SrTaN2 [R-3m]; PBE; formation energy: -1.00 eV per atom
H|Si1Ge1|F at +0.27% strain with 19.35×10¹² holes per cm²; our DFT code (LDA, charged gate); Stark shift of the gap: -35 meV; capacitance-equivalent thickness: 1.75 nm
MgIn₂Se₄ (magnesium indium selenide) [P2₁/m]; HSE06+D3; formation energy: -0.85 eV per atom
1T-germanium disulphide [P3̄m1]; r2SCAN+rVV10; formation energy: -0.29 eV per atom; vs experiment: GeS2 (P21/c): formation enthalpy -125 kJ/mol (at 298 K, by fluorine bomb calorimetry)
Sn₂MgLa₂ [P4/mbm]; r2SCAN; density: 5.90 g/cm³; energy above competing phases: -3 meV/atom; cohesive energy: 4.02 eV/atom; states at Fermi level: 0.43 per eV per atom
GaZn₂Se₃Br [P1]; r2SCAN+rVV10; formation energy: -0.82 eV per atom
WS₂ containing 10^20.7 Nb atoms/cm³, grown at 900 °C and anion richness 0.75 (0 = anion-poor, 1 = anion-rich); VASP (PBEsol with hybrid band edges); log10 of the holes per cm³: 20.70; supersaturation: 0.264 eV
GaAsO₄ (gallium(III) arsenate) [P4̄2₁m], gap: HSE06, wavelength: 589, thickness: 500; r2SCAN+rVV10; theoretical Kane energy of the transition across the least direct gap: 0.00 eV
Ta4NbC5 [I4/m]; r2SCAN; magnetic moment: 0.00 μB per atom
(0001) Cu₂LaKSb₂ surface [P3̄m1], another cut; r2SCAN; surface energy: 0.63 J/m²
(103) Rh₂ThGe₂ surface [I4/mmm]; r2SCAN+rVV10; surface energy: 1.39 J/m²
(110) OsY₂ surface [I4/mcm]; PBE; work function: 2.79 eV